First-principles data

crystal & symmetry & system & functional & result & expt. \\
\hline
Zr2AlC MAX phase & P63/mmc & - & LDA & density of states within about 0.2 eV of the Fermi level 0.335 states/eV per atom & - \\
rutile tantalum dioxide & P4_2/mnm & (001) plane strained biaxially by +1% & r2SCAN & density of states within about 0.2 eV of the Fermi level 0.340 states/eV per atom; energy relative to the unstrained cell 3.646 meV/atom; mean in-plane stress, positive in tension 5.354 GPa & - \\
ordered In0.5Ga0.5As0.5Sb0.5 & Pmm2 & - & PET-OMAD-S (machine-learned potential) & shear modulus (Hill average) 24.55 GPa; Young's modulus (Hill average) 63.27 GPa & - \\
beta-silicon nitride & - & P63/m before relaxation & PBE+D3(BJ) & volume 10.5 Å³ per atom & volume 10.39 Å³/atom (150 K, diffraction) \\